- S₄Se₄Sn₃Ti in P3m1, No. 156: r2SCAN+D3(BJ) (remark: without LO-TO splitting) highest optical phonon frequency at Γ 338 cm-1
- scandium gallium oxide Sc₃GaO in P6₃/mmc, No. 194: DFT-PBEsol average volume per atom 16.2 Å³/atom
- Ba-Mg-Cu compound BaMgCu₂ in R3̄m, No. 166: DFT (r2SCAN) mean density of states in a window of roughly ±0.2 eV centred on EF 0.557 states/eV per atom, average Fermi velocity 5.459 10⁵ m/s
- lanthanum ruthenium iridium phosphide LaRuIrP₂ in I4̄m2, No. 119: vdW-DF-cx average volume per atom 17.5 Å³/atom
- VWAl in I4mm: DFT-PBEsol minimum optical phonon frequency ω_min at the Γ point (imaginary modes negative) 227.3 cm-1, phonon resistivity ρph perpendicular to c at room temperature 38.08 uOhm cm, c-axis electron-phonon resistivity at room temperature 32.50 uOhm cm, λe-ph 0.389, electronic mean free path ℓ at room temperature 4.777 nm
- rubidium potassium aluminum fluoride RbKAlF₅ in Pmmm, No. 47: vdW-DF3-opt2 incompressibility 30 GPa
- HfPt2Se5Te in Cm: r2SCAN+D3(BJ) (remark: doubtful) me* 0.80 m_0
- scandium indium tungsten oxide ScInW₂O₈ in P3̄m1, No. 164: DFT-PBEsol stiffness matrix element C33 37.29 GPa, stiffness matrix element C44 12.40 GPa, Poisson's ratio (Hill) 0.297, polycrystalline P-wave velocity 3.440 km s⁻¹, vt (polycrystal) 1.847 km s⁻¹, elastic Debye temperature θD 235.2 K
- Sc-In-Ga compound Sc₄InGa in Amm2, No. 38: optB86b-vdW calculated energy gap 0.00 eV
- half-Heusler IrSnTa: evGW0@r2SCAN calculated minimum direct band gap 2.282 eV [measured: smallest direct gap = 2.4 eV (powder, diffuse reflectance)]
- dipotassium disulfide (KS) in Immm, No. 71: hybrid DFT (HSE06) calculated minimum direct band gap 2.914 eV
- magnesium tantalum nitride Mg₂TaN₃ in C2/m, No. 12: DFT-PBEsol average volume per atom 10.3 Å³/atom